## HgI₄Pb₂ in C2/m, #12
PBEsol results
lowest Γ-point phonon frequency excluding acoustic modes (imaginary reported as negative): 18.19 cm-1
average high-frequency dielectric constant: 5.361
n_avg (long-wavelength limit, mean over directions): 2.315

## Ba₂GeO₆Si in P2₁, #4
GW (G0W0@r2SCAN) results
calculated min. direct gap: 6.725 eV

## BrGa₂I in C2/m, #12
optPBE-vdW results
remark: doubtful: the gap is so narrow that the bands may be inverted
conduction-band effective mass: 0.09 m_e

## CoV in Pm-3m
r2SCAN results
density of states N(E) averaged over approximately EF ± 0.4 eV: 0.675 states/eV per atom
near-EF spin polarization: 71.07 %
maximum site-projected spin moment: 1.549 Bohr magnetons

## beta-cristobalite aluminium orthophosphate in F4̄3m, #216
PBE0-1/3 results
calculated band gap: 8.76 eV
observed: AlPO4 (phase not stated): optical gap = 8.1 eV

## Hg₂MgSSe₂ in Immm, #71, in the MgCd₂SSe₂ lattice
HSE06 results
calculated band gap: 0.00 eV

## CuMoNiTi₃ in I4/mmm, #139
HSE12s results
density of states N(E) averaged over approximately EF ± 0.4 eV: 0.812 states/eV per atom

## AsCuSSi in R3m, #160
HSE06 results
lowest Γ-point phonon frequency excluding acoustic modes (imaginary reported as negative): 77.71 cm-1

## MgRh₄Sc in F4̄3m, #216, in the MgLaRh₄ lattice
optB88-vdW results
density of states N(E) averaged over approximately EF ± 0.2 eV: 0.865 states/eV per atom

## H₂HfTe in I4mm, #107
LDA+SOC results
calculated band gap: 0.27 eV

## Au₂Cs₃P₂Rb in Pm, #6
r2SCAN+SOC results
average volume per atom: 34.3 Å3/atom

## RbLiSnCl6 in P312, at 2 GPa
PBEsol results
lowest Γ-point phonon frequency excluding acoustic modes (imaginary reported as negative): 39.66 cm-1
average high-frequency dielectric constant: 2.946
n_avg (long-wavelength limit, mean over directions): 1.716
birefringence (ne − no): -0.082

## Heusler AlCo₂Nb in Fm3̄m, #225, under +4.5% shear between [001] and [110]
PBEsol+SOC results
density of states N(E) averaged over approximately EF ± 0.2 eV: 0.380 states/eV per atom
maximum site-projected spin moment: 1.000 Bohr magnetons
largest orbital moment magnitude on any atom: 0.036 Bohr magnetons
observed: unstrained AlCo2Nb (Fm-3m): ordered moment = 0.67 μB (for Co)

## Al₂Cr₃Mn in P4mm, #99, in the Cr₃MnGa₂ lattice
HSE06 results
density of states N(E) averaged over approximately EF ± 0.2 eV: 0.449 states/eV per atom

## BrCl₂Cs₂I₃Pb₂ in Amm2, #38
AM05 results
hole effective mass mh* harmonically averaged over directions: 0.206 m_e

## CaHMgP in P4/nmm, #129
PET-OMAD-S (machine-learned potential) results
lowest Γ-point phonon frequency excluding acoustic modes (imaginary reported as negative): 103.7 cm-1